First-principles data

DFT-HSE06 predicts that ZnBiAsO5 (P-1) has a mass density of 6.555 g/cc, a mean distance to the closest neighbouring atom of 1.825 Å, an a-axis lattice constant of 5.241 Å, a b of 6.956 Å, a c of 6.919 Å and a mean distance between the zinc site and the 6 closest atoms of 2.151 Å.
PET-MAD-S 1.6 (machine-learned potential) predicts that tetragonal AsTi$_7$ (I4/mmm, #139) has a frequency of the lowest Γ-point optical mode (negative values denote imaginary frequencies) of 122.5 cm^-1.
DFT-r2SCAN gives cubic iridium monosilicide (Pm$\bar{3}$m, #221) an average volume per atom of 13.3 Å^3/atom. Experimentally, IrSi (Pnma) has a volume of 13.99 Å³/atom (diffraction).
DFT-r2SCAN predicts that Cr4Co2CAs (P-3m1) (remark: without LO-TO splitting) has a highest optical phonon frequency at Γ of 723 cm^-1.